Simulation summary

According to optPBE-vdW, Nb₂VW (Fm-3m, #225) has a computed electronic band gap of 0.00 eV.
At the DFT-r2SCAN level, Pd₂P₄S₅O₇ (P1, #1) shows a computed electronic band gap of 1.58 eV.
In the lab, unstrained SrCl2 (Fm-3m) shows a band gap of 7.5 eV. At the DFT (LDA) level, fluorite-type SrCl₂ (Fm-3m, #225) (-4.5% biaxial strain in the (001) plane, other dimensions held) shows a computed electronic band gap of 4.85 eV.
At the DFT-HSE06 level, SnMoS₄ (Cm, #8) shows a computed electronic band gap of 0.00 eV.
According to HISS+SOC, ZrHfAg (P4/nmm, #129) (on the lattice of ZrTaAg) has a computed electronic band gap of 0.00 eV.
According to DD-r²SCANH, ScAs3S6 (R3m) (on the lattice of ScAs3Se6) has a computed electronic band gap of 1.02 eV.
At the DFT (LDA) level, Mg₂Zn₃CdSe₂Te₄ (C2, #5) shows a computed electronic band gap of 0.95 eV.
According to SCAN, BaAs₂ (P2₁/m, #11) has a computed electronic band gap of 0.00 eV.
At the HSE06+D3(BJ) level, MoNbS₂Se₂ (P-6m2, #187) shows a computed electronic band gap of 0.00 eV.
According to DFT-HSE06, Y₂RhSi (Amm2, #38) has a computed electronic band gap of 0.00 eV.
According to HSEsol, CGe2Si5 (R3m) has a computed electronic band gap of 0.00 eV.
At the DFT-HSE06 level, PtPbBiO6 (P312) (+1.2% biaxial strain in the (0001) plane) shows a computed electronic band gap of 0.00 eV.
At the WC level, K₂NaAuO (P4/mmm, #123) shows a computed electronic band gap of 0.77 eV.
At the GW (G0W0@r²SCAN) level, MgCdO2 (R3m) (at 8 GPa) shows a computed electronic band gap of 2.34 eV.
At the TM level, Ba₂SrSeO₆ (Fm-3m, #225) shows a computed electronic band gap of 2.93 eV.
At the evGW0@r²SCAN level, ZnGeS₃ (R-3, #148) shows a computed electronic band gap of 2.25 eV.
According to HISS, ZrNbRuC (P-6m2) has a computed electronic band gap of 0.00 eV.
At the DFT (LDA) level, TiMo₂Sn (Ama2, #40) shows a computed electronic band gap of 0.00 eV.
At the DFT (LDA) level, Zn₃SbI₃ (Pm, #6) shows a computed electronic band gap of 0.86 eV.
In experiments on unstrained BN (hexagonal, P63/mmc), the band gap is 6.4 eV (approximate). At the DFT (LDA) level, h-BN (P6₃/mmc, #194) (+0.75% uniaxial strain along [1-100]) shows a computed electronic band gap of 4.00 eV.
In the lab, SnS2 (P63mc) shows a band gap of 2.22 eV (4-layer polytype, optical absorption). According to HSE06+D3(BJ), 4H-SnS₂ has a computed electronic band gap of 2.18 eV.
At the DFT-HSE06 level, CaCdHf₂O₆ (Imm2, #44) shows a computed electronic band gap of 4.45 eV.
According to DFT-PBEsol, ZrTaNb₂Ge₂ (P4mm, #99) has a computed electronic band gap of 0.00 eV.
According to DFT-r2SCAN, Re₂FeSn₃ (Cmmm, #65) (on the lattice of Mn2FeSn3) has a computed electronic band gap of 0.00 eV.
At the DFT-HSE06 level, Mg₂BeP₂ (P3m1, #156) shows a computed electronic band gap of 1.50 eV.
Measurements on unstrained ZnS (phase not stated) find a band gap of 3.67 eV (direct). At the evGW0@PBEsol level, ZnS (P3m1, #156) (+3.6% shear strain between [0001] and [1-100]) shows a computed electronic band gap of 3.47 eV.
According to DFT-r2SCAN, Ti₃Pt₂PdZn₂Al (Amm2, #38) has a computed electronic band gap of 0.00 eV.
According to r²SCAN+SOC, In₂GeSTe₂ (P3m1, #156) has a computed electronic band gap of 0.00 eV.
According to DFT-PBEsol, CuSbAs₂ (I-42d, #122) has a computed electronic band gap of 0.00 eV.
At the DFT-HSE06 level, ordered Mg₀.₂₅Cd₀.₇₅Se₀.₂₅Te₀.₇₅ (C2, #5) (on the lattice of MgMn3SeTe3) shows a computed electronic band gap of 1.92 eV.
According to DFT-PBEsol, Cu₂ZnSiS₃Se (Cm, #8) has a computed electronic band gap of 1.01 eV.
According to DFT-PBEsol, YAsO₃ (R3m, #160) (on the lattice of InAsO3) has a computed electronic band gap of 4.11 eV.